DFT results

GGA-PBEsol gives YScInN3 (#156) a computed smallest direct gap of 1.985 eV.
In the lab, Si (Fd-3m) shows a smallest direct gap of 3.4 eV (298 K, at Γ). PW91 predicts that hexagonal diamond Si has a computed smallest direct gap of 0.949 eV.
PBE0@PBE predicts that a 2D form of ordered W0.5Mo0.5Te2 (#51) (1 monolayer) has a computed smallest direct gap of 2.257 eV.
LDA gives AlOCl (Pmmn) a computed smallest direct gap of 5.998 eV.
Experimentally, bulk LiGaO2 (Pna21) has a band gap of 5.6 eV (powder, optical band gap). HSE gives the (100) surface of LiGaO2 (Pna21) (13.5 Å film) a computed smallest direct gap of 3.622 eV.
Measurements on ZrO2 (tetragonal, P42/nmc) find a smallest direct gap of 5.87 eV (film, nanostructure, 5 nm layers in Al2O3 nanolaminate, Al2O3 absorption subtracted, optical transmission and reflection). RPBE predicts that a t-ZrO2(100) slab (9.0 Å thick film) has a computed smallest direct gap of 3.076 eV.
Experimentally, bulk MgSe (zincblende, F-43m) has a band gap of 4.0 eV. HSE06@PBE predicts that a zinc-blende MgSe(110) slab (#216) (8.4 Å thick film) has a computed smallest direct gap of 3.734 eV.
LDA gives an ordered Hg0.5Zn0.5S(11-20) slab (#156) (5.9 Å thick film) a computed smallest direct gap of 2.096 eV.